LaReN2 in P4/mmm
functional: DFT-r2SCAN
volume: 14.2 Å³/atom

Mg₆Ir₂B in Pmm2
functional: DFT-r2SCAN
volume: 18.1 Å³/atom

pyrite-type SiN₂
functional: DFT-r2SCAN
volume: 7.3 Å³/atom

BiAlGe₆O₁₆ in Pmmn
functional: DFT-r2SCAN
volume: 9.8 Å³/atom

Mn3Fe3Co2Ni4 in Pmm2
functional: DFT-r2SCAN
volume: 11.9 Å³/atom

DyRu₂SiC in Cmcm
functional: DFT-r2SCAN
volume: 14.9 Å³/atom

SrGa₁₂O₁₉ in P6₃/mmc
functional: DFT-r2SCAN
volume: 10.4 Å³/atom

η-carbide-type Ti₄Ni₂O
functional: DFT-r2SCAN
volume: 12.8 Å³/atom
experimental value: volume = 12.98 Å³/atom (diffraction)